First-principles data

We ran DFT (PBEsol) on the scandium indium sulfide ScInS2 in No. 194 (biaxially strained by +0.5% in the (10-10) plane) and found that its volume is 22 Å³/atom.

We ran DFT (r2SCAN) on the Sc-Cu compound Sc2Cu in No. 139 and found that its volume is 20 Å³/atom.

When C4H5N3Te in No. 2 is calculated with HSE06+D3(BJ), the volume is 11 Å³/atom.

We ran hybrid DFT (HSE06) on BrIO8Rb2 in No. 119 and found that its volume is 20 Å³/atom.

In the lab, SnSe (Fm-3m) at ambient pressure shows a volume of 27.27 Å³/atom (diffraction). When the tin selenide SnSe in No. 87 (external pressure of 3 GPa) is calculated with DFT (r2SCAN), the volume is 30 Å³/atom.

Measurements on Br4Si (P21/c) at ambient pressure find a volume of 33.91 Å³/atom (147 K, diffraction). We ran PBEsol+D3 on Br4Si in No. 15 (external pressure of 8 GPa) and found that its volume is 23 Å³/atom.

When Ir7Pt in Fmm2 (-3% uniaxial strain along [001]) is calculated with GFN1-xTB (tight binding), the volume is 16 Å³/atom.

When Ta3Sb4 in I4/mmm is calculated with DFT (r2SCAN), the volume is 21 Å³/atom.